Computed values

[r2SCAN+SOC] TaRu2Pt (No. 12): volume = 14.7 Å³ per atom
[BLYP] TiTaInC (No. 187): volume = 16.0 Å³ per atom
[SevenNet-l3i5 (machine-learned potential)] Hf2CS MAX phase: volume = 14.9 Å³ per atom
[r²SCAN] Ra4Sr2Se5S (No. 12): volume = 36.5 Å³ per atom
[r²SCAN] IrAg7 (No. 225), under biaxial strain of +1.5% in the (001) plane: volume = 16.9 Å³ per atom
[HSE] SiC (No. 12): volume = 10.7 Å³ per atom [experiment: SiC (24-layer polytype, R3m): volume 10.37 Å³/atom (diffraction)]
[r2SCAN+rVV10] Ba3CoO6 (No. 12): volume = 15.5 Å³ per atom
[PET-OMAD-S (machine-learned potential)] LiAgS (F-43m): volume = 17.0 Å³ per atom
[PET-MAD-S 1.6 (machine-learned potential)] Ta8Pd (No. 139): volume = 17.6 Å³ per atom
[BEEF-vdW] fct CoPt, +1.2% [110] uniaxial strain: volume = 13.8 Å³ per atom [experiment: unstrained CoPt (P4/mmm): volume 13.34 Å³/atom (diffraction)]
[PET-OMAD-S (machine-learned potential)] ScZrN2 (P4/mmm), -1% uniaxial strain along [110]: volume = 11.3 Å³ per atom
[HISS+SOC] Ba2LiAuAs2 (No. 187), under biaxial strain of +2% in the (10-10) plane: volume = 27.8 Å³ per atom
[PET-OMAD-S (machine-learned potential)] BaAg2S2 (No. 164): volume = 22.9 Å³ per atom [experiment: volume 23.97 Å³/atom (diffraction)]
[r²SCAN] Hf3Ta3Sn2 (R32): volume = 20.1 Å³ per atom
[MACE-MPA-0 (machine-learned potential)] AsPO4 (No. 63) (remark: doubtful: it relaxed to a cell whose proportions differ from the given one's by over 8%): volume = 16.5 Å³ per atom [experiment: AsPO4 (Pnma): volume 12.71 Å³/atom (diffraction)]
[HSEsol] TiRu2CN2 (No. 8) (remark: doubtful: it relaxed to a cell whose proportions differ from the given one's by over 8%): volume = 9.9 Å³ per atom
[DFT-LDA] TiGeO4 (I41/a): volume = 9.2 Å³ per atom
[optB86b-vdW] Ga3AlNAs3 (No. 6), under biaxial strain of -0.5% in the (001) plane: volume = 19.4 Å³ per atom
[optB86b-vdW] GeSH2 (No. 8): volume = 19.3 Å³ per atom
[r²SCAN] titanite-type CaGe2O5 (C2/c), -3% uniaxial strain along [010]: volume = 11.3 Å³ per atom [experiment: unstrained CaGe2O5 (P1): volume 11.28 Å³/atom (diffraction)]
[PET-OMAD-S (machine-learned potential)] ordered ScAl0.25Ga0.75 (No. 8), 20 GPa: volume = 15.8 Å³ per atom
[r²SCAN] Be2Hg2STe3 (No. 25), under biaxial strain of -3% in the (001) plane: volume = 25.4 Å³ per atom
[GGA-PBEsol] MgTi5 (No. 187): volume = 17.5 Å³ per atom
[MS-B86bl] Hf3BC3 (No. 123): volume = 11.8 Å³ per atom